crystal	symmetry	case	method	remark	result	measured
O3-type sodium cobalt oxide	-	uniaxial [1-100] strain of +3%	PBEsol	without LO-TO splitting	highest zone-center phonon frequency 567 cm⁻¹	unstrained NaCoO2 (R-3m): highest zone-centre phonon = 586 cm⁻¹ (powder, Raman scattering)
rhombohedral AlInSc2N4	R3m, no. 160	ordering with R3m symmetry, 30% of pairs unlike	r2SCAN	doubtful: it includes the strain energy of another functional's geometry	formation energy -1.37 eV per atom	-
hexagonal Co3Nb3Ge2Si	P-62m, no. 189	biaxially strained by -3% in the (10-10) plane	r2SCAN	-	computed band gap 0.00 eV	-
cubic AlScY2O6	Fm-3m, no. 225	-	PBE	-	volume 11.5 Å³ per atom	-
monoclinic Cu5Mn	P2/m, no. 10	uniaxial [001] strain of +2.25%	PBE	-	net magnetic moment 0.60 μB per atom	-
4H-germanium	-	+5.4% shear, axes [1-100] and [11-20]	PBE	-	mean distance to the nearest neighbour 2.476 Å; shortest distance from Ge to its first shell of neighbours 2.476 Å; longest distance from Ge to its first shell of neighbours 2.516 Å	-
rhombohedral PbSi4C5	R3m, no. 160	-	LDA	doubtful: it includes the strain energy of another functional's geometry	formation energy 0.28 eV per atom	-
Ni2SiO4	Fd-3m	no spin	PBE	-	volume 9.5 Å³ per atom	Ni2SiO4 (Fd-3m): volume = 9.30 Å³/atom (296 K, diffraction)
tetragonal ordered AlSb0.5As0.5	P-4m2, no. 115	-	LDA	-	computed band gap 0.70 eV	-
monoclinic ordered Si2.5Ge0.5C2	Cm, no. 8	uniaxial strain ∥ [100]: +1%, transverse dimensions constant	PET-OMAD-S (machine-learned potential)	-	energy relative to the unstrained cell 1.476 meV/atom; uniaxial stress, positive in tension 3.853 GPa	-
monoclinic ordered Bi2Se1.5Te1.5	Pm, no. 6	biaxially strained by +1.5% in the (001) plane	GFN1-xTB (tight binding)	-	energy relative to the unstrained cell 3.265 meV/atom; mean in-plane stress, positive in tension 1.265 GPa	-
ScTaCO	P-6m2	-	MACE-MPA-0 (machine-learned potential)	-	shear modulus (Hill average) 128.3 GPa; Young's modulus (Hill average) 330.2 GPa; elastic constant C11 463.6 GPa; elastic constant C12 184.5 GPa; elastic constant C13 144.7 GPa; elastic constant C33 452.9 GPa	-